DFT results

Within GGA-PBE, NiAs-type chromium antimonide (P63/mmc) (P = 7.5 GPa) is found to have a net magnetic moment of 1.2 μB per atom.

monoclinic NiPt3GeSi3 (Pm) (-1% axial strain in the [100] direction) was studied in GGA-PBEsol, where its volume equals 14 Å³ per atom.

Within GGA-PBEsol, wurtzite SnC (P63mc) (+1.5% biaxial strain in the (0001) plane, other dimensions held) is found to have a mean electron effective mass of 0.08 electron masses.

Within r2SCAN+D3(BJ), monoclinic OsO4 (osmium tetroxide) (C2/c) is found to have a mean electron effective mass of 2.31 electron masses.

Within Tersoff (force field), 4H-Ge (P63/mmc) is found to have an elastic constant C44 of 53.63 GPa, a Poisson's ratio (Hill average) of 0.195, a Vickers hardness (empirical estimate) of 8.769 GPa, a longitudinal speed of sound in a polycrystal of 5.362 km/s, a transverse speed of sound in a polycrystal of 3.301 km/s and an elastic Debye temperature of 383.4 K. As measured, Ge (Fd-3m) has a Poisson's ratio of 0.28, a microindentation hardness of 800 kgf/mm² (single crystal), a longitudinal speed of sound of 5.41 km/s, a transverse speed of sound of 3.1 km/s (293 K) and a Debye temperature of 374 K.

cubic ordered Sn0.875Ge0.125 (P-43m) was studied in r²SCAN, where its Poisson's ratio (Hill average) equals 0.256, its Vickers hardness (empirical estimate) equals 4.038 GPa, its longitudinal speed of sound in a polycrystal equals 3.824 km/s, its transverse speed of sound in a polycrystal equals 2.191 km/s and its elastic Debye temperature equals 224.4 K.

Within SevenNet-l3i5 (machine-learned potential), rhombohedral IrCo intermetallic (R-3m) (remark: not the ground state) is found to have a volume of 13 Å³ per atom.

Sr3NiTa2O9 (P-3m1) was studied in PBE+U, where its lattice constant a equals 5.698 Å and its lattice constant c equals 7.014 Å.

Within GGA-PBEsol, trigonal yttrium aluminum gallium nitride (YAl3Ga2N6) (P3m1) is found to have a volume of 10 Å³ per atom.

cubic NbN (niobium nitride) (Fm-3m) was studied in r²SCAN, where its density of states within about 0.2 eV of the Fermi level equals 0.427 states/eV per atom and its mean Fermi velocity equals 8.954 10⁵ m/s.

Within DFT-LDA, cubic Ta6AgAl intermetallic (Pm-3) is found to have a lattice constant a of 5.121 Å, a density of 15.10 g/cm³, a mean distance to the nearest neighbour of 2.625 Å, a shortest distance from Al to its first shell of neighbours of 2.859 Å and a longest distance from Al to its first shell of neighbours of 2.859 Å.

Al6P3As2Sb (Cm) was studied in MACE-MPA-0+D3(BJ) (machine-learned potential), where its lowest optical phonon at the zone centre (negative if imaginary) equals 61.42 cm⁻¹.

Within DFT-LDA, rhombohedral BiSbTe3 (R3m) (P = 1.5 GPa) (remark: doubtful: the gap is so narrow that the bands may be crossed or inverted) is found to have a theoretical smallest direct gap of 0.025 eV.

hexagonal chromium disilicide ((0001) in-plane biaxial strain of -2.25%) was studied in DFT-LDA, where its theoretical band gap equals 0.4 eV. When unstrained CrSi2 (C40, P6222) is measured, the band gap is 0.35 eV (single crystal).

Within GW (G0W0@PBE), cubic ZrNF (zirconium nitride fluoride) (F-43m) (+1% axial strain in the [001] direction) is found to have a theoretical band gap of 4.3 eV.

ScB3N4 (Imm2) was studied in PBE+D3(BJ), where its density of states within about 0.2 eV of the Fermi level equals 0.190 states/eV per atom.

A sheet of ZrSnSe3Te was studied in PBE+SOC (remark: doubtful), where its work function equals 5.3 eV.

monoclinic SbFeO2F2 (C2/c) (P = 2 GPa) was studied in DFT-LDA, where its largest spin moment on one atom equals 3.855 μB.

tetragonal lead ruthenium hafnium oxide (Pb2RuHfO6) (I4/m) was studied in MACE-MPA-0 (machine-learned potential) (remark: without LO-TO splitting), where its highest zone-center phonon frequency equals 721 cm⁻¹.

monoclinic scandium gallium oxide (ScGaO3) (Cm) ((010) in-plane biaxial strain of -0.8%) was studied in r²SCAN, where its theoretical band gap equals 3.5 eV.

orthorhombic ordered Cd0.5Zn0.5S0.5Se0.5 (Pmm2) was studied in GW (G0W0@PBE), where its theoretical band gap equals 1.6 eV. Experimentally, Cd0.5Zn0.5S0.5Se0.5 (wurtzite, P63mc) has a band gap of 2.43 eV (film, 300 K, optical transmission).

Within PET-OMat-S (machine-learned potential), L10 FeNi (P4/mmm) ((001) biaxial strain, ε_∥ = +1%, ε_⊥ = 0) is found to have an energy relative to the unstrained cell of 2.399 meV/atom and a mean in-plane stress, positive in tension of 3.357 GPa.

Within GFN1-xTB (tight binding), monoclinic MoW2S4Se2 (Cm) is found to have a volume of 18 Å³ per atom.

Within GGA-PBE, BiVO4 (P-4m2) (at 20 GPa) is found to have a change in volume of -17.30 %.